First-principles data

crystal	space group	case	observed	theory	remark	result
Pt<sub>3</sub>SSe<sub>5</sub>	P31m	free-standing 2D crystal, 1-layer	-	PBE+D3(BJ)	-	mean distance to the nearest neighbour 2.466 Å; height between the outermost atoms 2.675 Å; lattice constant a 6.367 Å
AgCuS	Pnma	-	-	DFT (PBE)	-	lattice constant a 8.336 Å; lattice constant b 4.024 Å; lattice constant c 6.640 Å
GaS	-	sheet	-	DFT (PBE)	-	lattice constant a 3.642 Å; height between the outermost atoms 4.670 Å
ordered Cd<sub>0.2</sub>Zn<sub>0.8</sub>S<sub>0.8</sub>Te<sub>0.2</sub>	R3m	(010) slab, film 6.0 angstroms in thickness	-	DFT (PBE)	-	calculated band gap 1.87 eV
AlInN2	R3m	neutral In vacancy, 28-atom cell	Al0.5In0.5N (alloy, wurtzite, P63mc): optical gap = 2.56 eV (film, sputtered on sapphire, degenerate n-type 10^20-10^21 cm-3, Burstein-Moss shifted)	hybrid DFT (HSE06)	-	calculated widest gap near the Fermi level 1.258 eV; calculated gap between filled and empty levels 1.258 eV; net spin moment of the cell 3 μB; largest spin moment on one atom 0.611 μB
Ge3N4	I-43d	-	Ge3N4 (Fd-3m): bulk modulus = 322 GPa (laser ultrasonics)	DFT (PBEsol)	-	bulk modulus 188 GPa
Nb<sub>4</sub>TaVC<sub>2</sub>N<sub>4</sub>	Cm	-	-	MACE-MPA-0 (machine-learned potential)	-	transverse speed of sound in a polycrystal 3.741 km/s; elastic Debye temperature 565.1 K
Rb2BiAsO6	Fm-3m	-	-	DFT (PBE)	doubtful: it includes the strain energy of another functional's geometry	energy of mixing from RbBiO3 and RbAsO3 in the Pm-3m structure -55.66 meV/atom
CaZnF4	Cmmm	(010) surface, 7.1 Å film	-	PBE0@PBE	-	calculated band gap 8.10 eV
TaTi<sub>3</sub>	Fm-3m	-	-	DFT (PBE)	doubtful: the cell and its end members may not have kept one structure	energy of mixing from Ta and Ti in the Im-3m structure 13.20 meV/atom
ordered Cd<sub>0.5</sub>Zn<sub>0.5</sub>Te<sub>0.75</sub>Se<sub>0.25</sub>	Fmm2	-	-	MACE-MPA-0+D3(BJ) (machine-learned potential)	-	formation energy -0.42 eV/atom
layered hexagonal AlN	P6<sub>3</sub>/mmc	substitutional S on the N site, 1 in every 24 substituted	-	LAK	doubtful: it includes the strain energy of another functional's geometry	substitution energy 6.69 eV
B11 TiCu	-	(100) slab, film 6.2 angstroms in thickness	-	DFT (PBE)	-	work function 3.59 eV
Co<sub>2</sub>B	I4/mcm	(101) slab, film 7.9 angstroms in thickness	-	DFT (PBEsol)	-	surface energy 3.14 J/m2
HfSnSSe3	P3m1	neutral Se vacancy (site 3 of 3), 24-atom cell, from the pure elements	-	SCAN	doubtful: it includes the strain energy of another functional's geometry	formation energy 3.88 eV
PbSb<sub>2</sub>Te<sub>4</sub>	R-3m	free-standing 2D crystal, 1-layer	-	rev-vdW-DF2	-	mean distance to the nearest neighbour 3.097 Å; height between the outermost atoms 11.28 Å; lattice constant a 4.361 Å
LiIO3	P63	neutral Li vacancy, 30-atom cell, from the pure elements	-	DFT (PBE)	-	formation energy 4.87 eV
InAlO<sub>3</sub>	R3c	substitutional Si on the Al site, 1 in every 8 substituted	-	DFT (PBEsol)	-	lattice constant a 5.160 Å; lattice constant c 13.24 Å; mean distance from the doped site to its 6 nearest neighbours 1.833 Å; change in volume per atom -0.366 %
AuLiZn<sub>2</sub>	Fm-3m	neutral Au-on-Zn antisite defect, 32-atom cell, chemical potentials of the pure elements	-	PET-MAD-S 1.6 (machine-learned potential)	-	formation energy 0.13 eV
ordered Ge<sub>0.25</sub>Si<sub>0.75</sub>O<sub>2</sub>	Cmmm	neutral Si vacancy (site 2 of 2), 24-atom supercell	-	DFT (PBEsol)	-	mean outward shift of the defect site's first shell of neighbours 0.101 Å; largest shift of a host atom 0.122 Å
AgP2	P21/c	(001) surface, 14.2 Å film	-	DFT (PBE)	doubtful: it includes the strain energy of another functional's geometry	surface energy 0.93 J/m2
TiRuO<sub>4</sub>	-	slab cut parallel to the (010) plane, approximately 13 Å in thickness, {110}-oriented with respect to the parent tetragonal axes	-	DFT (PBEsol)	-	calculated band gap 0.00 eV
Zn2STe	P3m1	-	ZnS0.5Te0.5 (alloy): band gap = 2.36 eV	hybrid DFT (HSE06)	-	calculated band gap 1.27 eV
As<sub>2</sub>Te<sub>3</sub>	-	free-standing 2D crystal	-	DFT (PBEsol)	doubtful: it relaxed to a cell whose proportions differ from the given one's by over 8%	electron affinity 3.74 eV
L12 Cu3Au	Pm-3m	(111) surface, 8.6 Å film	-	WC	doubtful: the k-mesh, or the interpolation on it, may be too coarse	density of states within about 0.2 eV of the Fermi level 0.182 states/eV per atom
Cu3Au-type ScIr<sub>3</sub>	-	(111) slab, film 11.2 angstroms in thickness	-	DFT (r2SCAN)	-	calculated band gap 0.00 eV
ordered Be<sub>3</sub>Zn<sub>0.5</sub>Cd<sub>0.5</sub>O<sub>4</sub>	Imm2	-	-	vdW-DF	-	volume 9.5 Å³/atom
L12 Pd<sub>3</sub>Fe	-	(111) slab, film 6.7 angstroms in thickness	-	DFT (PBE)	-	mean distance to the nearest neighbour 2.684 Å; distance between the film's outermost nuclei 4.480 Å; shortest distance between two atoms 2.644 Å
NbWSi<sub>4</sub>	C2/m	-	-	DFT (PBEsol)	-	density of states within about 0.2 eV of the Fermi level 0.259 states/eV per atom
Zr<sub>2</sub>TiSiO<sub>8</sub>	I-4m2	substitutional vanadium on the Zr site (site 1 of 2), 1 in every 6 substituted	-	DFT (PBE)	-	calculated widest gap near the Fermi level 1.372 eV; calculated gap between filled and empty levels 0.441 eV
TiSnSe<sub>4</sub>	C2/m	free-standing 2D crystal, 1-layer	-	DFT (PBEsol)	doubtful: it includes the strain energy of another functional's geometry	formation energy -0.66 eV/atom
BNbO<sub>4</sub>	I4<sub>1</sub>/amd	(110) slab, film 8.9 angstroms in thickness	-	DFT (PBE)	-	mean distance to the nearest neighbour 1.575 Å; distance between the film's outermost nuclei 8.433 Å; shortest distance between two atoms 1.461 Å